First-principles data

- CuCo2S4 (space group Fd-3m), at 1.5 GPa: PBEsol lattice constant a 9.315 Å, ρ$_{calc}$ 5.090 g/cm³, nearest-neighbor distance averaged over all atoms 2.218 Å, mean distance d$_{avg}$ of the 6 nearest atoms from the Co site 2.218 Å; vs measured: CuCo2S4 (carrollite, Fd-3m) at ambient pressure: density = 4.84 g/cm³; CuCo2S4 (spinel, Fd-3m) at ambient pressure: a = 9.458 Å
- trigonal Ga$_5$AlSb$_6$ (space group No. 156), +0.75% biaxial strain in the (11-20) plane: r²SCAN lattice constant a 4.368 Å, length of lattice vector c 21.38 Å, ρ$_{calc}$ 5.231 g/cm³, nearest-neighbor distance averaged over all atoms 2.665 Å, distance from gallium to the closest atom in its first coordination shell 2.663 Å, d$_{max}$ from Ga to its first coordination shell 2.676 Å
- rhombohedral ordered Mg$_{0.5}$Zn$_{0.5}$Si$_{0.5}$Ge$_{0.5}$O$_3$ (space group No. 146), +1.5% biaxial strain in the (0001) plane: PBE lattice constant a 4.983 Å, length of lattice vector c 13.80 Å, ρ$_{calc}$ 4.808 g/cm³, nearest-neighbor distance averaged over all atoms 1.878 Å, distance from germanium to the closest atom in its first coordination shell 1.895 Å, d$_{max}$ from Ge to its first coordination shell 1.987 Å
- Ti4Co7Ge3Si3 (space group R3m), at 8 GPa: r²SCAN lattice constant a 10.49 Å, length of lattice vector c 6.437 Å, ρ$_{calc}$ 7.360 g/cm³, nearest-neighbor distance averaged over all atoms 2.355 Å, distance from cobalt to the closest atom in its first coordination shell 2.260 Å, d$_{max}$ from Co to its first coordination shell 2.660 Å
- monoclinic InScAl$_2$O$_6$ (space group No. 14), -1% biaxial strain in the (001) plane: PBE lattice constant a 8.426 Å, unit-cell parameter b 5.085 Å, length of lattice vector c 5.186 Å, ρ$_{calc}$ 4.636 g/cm³, nearest-neighbor distance averaged over all atoms 1.849 Å, distance from oxygen to the closest atom in its first coordination shell 1.772 Å
- PtNiGeSi (space group P21): PBE lattice constant a 4.946 Å, unit-cell parameter b 4.601 Å, length of lattice vector c 5.146 Å, ρ$_{calc}$ 10.21 g/cm³, nearest-neighbor distance averaged over all atoms 2.425 Å, ∠(a, c) of the conventional cell 99.96 °
- VMoSi (space group P-62m), at 3 GPa: PBEsol lattice constant a 6.771 Å, length of lattice vector c 3.098 Å, ρ$_{calc}$ 7.088 g/cm³, nearest-neighbor distance averaged over all atoms 2.480 Å
- trigonal Ag$_3$Bi$_2$SbS$_6$ (space group No. 164): PBE lattice constant a 4.020 Å, length of lattice vector c 19.04 Å, ρ$_{calc}$ 6.579 g/cm³, nearest-neighbor distance averaged over all atoms 2.799 Å
- Gd5Zn2Sn (space group I4/mcm): PBE+U lattice constant a 8.234 Å, length of lattice vector c 12.97 Å
- Sn3GeO8 (space group Cmmm): PBEsol lattice constant a 6.610 Å, unit-cell parameter b 6.637 Å, length of lattice vector c 6.268 Å, ρ$_{calc}$ 6.724 g/cm³, nearest-neighbor distance averaged over all atoms 1.973 Å
- trigonal TaZrN$_2$ (space group No. 156), at 4.5 GPa: PBE lattice constant a 3.285 Å, length of lattice vector c 5.963 Å, ρ$_{calc}$ 8.944 g/cm³, nearest-neighbor distance averaged over all atoms 2.030 Å, distance from tantalum to the closest atom in its first coordination shell 1.973 Å, d$_{max}$ from Ta to its first coordination shell 2.084 Å
- cubic TaC (tantalum(IV) carbide) (space group No. 216): PBEsol lattice constant a 4.795 Å, ρ$_{calc}$ 11.63 g/cm³, nearest-neighbor distance averaged over all atoms 2.076 Å; vs measured: TaC (face-centred cubic, Fm-3m): density = 14.3 g/cm³
- orthorhombic PtNiSi$_2$ (space group No. 31), -1.2% biaxial strain in the (010) plane: PBE lattice constant a 3.479 Å, unit-cell parameter b 5.465 Å, length of lattice vector c 5.767 Å, ρ$_{calc}$ 9.388 g/cm³, nearest-neighbor distance averaged over all atoms 2.356 Å, distance from nickel to the closest atom in its first coordination shell 2.353 Å
- tetragonal Pb$_2$RuTiO$_6$ (space group No. 87): PBEsol lattice constant a 5.536 Å, length of lattice vector c 7.877 Å, ρ$_{calc}$ 9.070 g/cm³, nearest-neighbor distance averaged over all atoms 2.100 Å
- MnP-type palladium monosilicide (space group No. 62), -0.75% biaxial strain in the (001) plane: PBE lattice constant a 5.574 Å, unit-cell parameter b 3.447 Å, length of lattice vector c 6.220 Å, ρ$_{calc}$ 7.476 g/cm³, nearest-neighbor distance averaged over all atoms 2.451 Å, distance from palladium to the closest atom in its first coordination shell 2.451 Å; vs measured: PdSi (Pnma): a = 5.617, b = 3.391, c = 6.153 Å (diffraction, on the paper's own axes); unstrained PdSi (Pnma): density = 7.69 g/cm³
- CsRbSr2Cl6 (space group Amm2), +1% biaxial strain in the (001) plane: r²SCAN lattice constant a 10.93 Å, unit-cell parameter b 4.371 Å, length of lattice vector c 13.98 Å, ρ$_{calc}$ 3.015 g/cm³, nearest-neighbor distance averaged over all atoms 2.991 Å, distance from strontium to the closest atom in its first coordination shell 2.861 Å